DFT results

According to DFT (PBE), ordered ZnS0.5Te0.5 (P-4m2) (-2.25% (110) biaxial strain, out-of-plane dimension fixed) has a computed electronic band gap of 1.0 eV. Experimentally, unstrained ZnS0.5Te0.5 (alloy) has a band gap of 2.36 eV.
According to PW91, ordered Ba0.5Sr0.5ZrO3 (Fm-3m) has a computed electronic band gap of 3.1 eV.
According to WC, W3ReS8 (P-6m2) has a density of states within about 0.4 eV of the Fermi energy of 0.247 states/eV per atom.
According to r2SCAN meta-GGA, ordered Hf0.5Zr0.5Ge0.5Sn0.5O4 (I-4) has a computed electronic band gap of 3.9 eV.
At the SCAN level, delta-TiN shows a computed electronic band gap of 0.0 eV. In experiments on it, the band gap is 0 eV (rock-salt (B1), a metal, no gap).
At the PET-OMat-S (machine-learned potential) level, PtCo2Si6 (P-3m1) shows an elastic stiffness constant C44 of 53.27 GPa, a ν (Hill average) of 0.345, a longitudinal sound velocity vl (polycrystalline) of 5.781 km s⁻¹, a vt (polycrystal) of 2.810 km s⁻¹ and a Debye temperature from elastic wave velocities of 390.8 K.
At the DFT (PBE) level, PtCuAl (Fmmm) shows a volume per atom of 16 Å3/atom.
According to DFT (PBE), InAl5 (P2/m) has a shortest In nearest-neighbour distance of 2.968 Å and a longest In bond length in the first coordination shell of 3.066 Å.
According to DFT (PBE), ordered Hf0.75Zr0.25N (C2/m) (under biaxial strain of -3% in the (010) plane) (remark: doubtful) has an energy difference ΔE with respect to the unstrained lattice of 35.98 meV/atom.
At the DFT (PBE) level, Ba3Cd3SiGe2 (R32) shows a volume per atom of 31 Å3/atom.
At the PET-OMat-S+D3(BJ) (machine-learned potential) level, ordered MoSSe0.25Te0.75 (Pm) (under biaxial strain of +0.5% in the (001) plane) shows a volume per atom of 21 Å3/atom.
At the DFT (PBE) level, Zn (P6/mmm) shows a density ρ of 6.936 g cm⁻³, a mean distance to the closest neighbouring atom of 2.627 Å, an a-axis length of 4.405 Å, a length of lattice vector c of 2.794 Å and a first-shell ⟨d⟩ at the Zn site of 2.824 Å. Experimentally, Zn (distorted hcp, P63/mmc) has a density of 7.14 g/cm³ (298 K).
According to PET-OMat-S (machine-learned potential), Fe3Co2 (Fmmm) (remark: without LO-TO splitting) has a top zone-centre optical mode of 291 cm^-1.
At the vdW-DF-C09 level, Tl-2201 (Tl2Ba2CuO6) (I4/mmm) shows a volume per atom of 16 Å3/atom. Experimentally, Tl2Ba2CuO6 (Cmce) has a volume of 15.87 Å³/atom (diffraction).
According to DFT-LDA, ordered Sc0.25Ga0.5Al0.25N (Cmm2) (remark: doubtful: it includes the strain energy of another functional's geometry) has a ΔEf of -1.1 eV atom⁻¹.
At the PET-OMat-S (machine-learned potential) level, V6CoNi (Pm-3) (+1% axial strain in the [001] direction) shows an energy difference ΔE with respect to the unstrained lattice of 1.226 meV/atom and a σ_uniaxial (tensile > 0) of 3.122 GPa.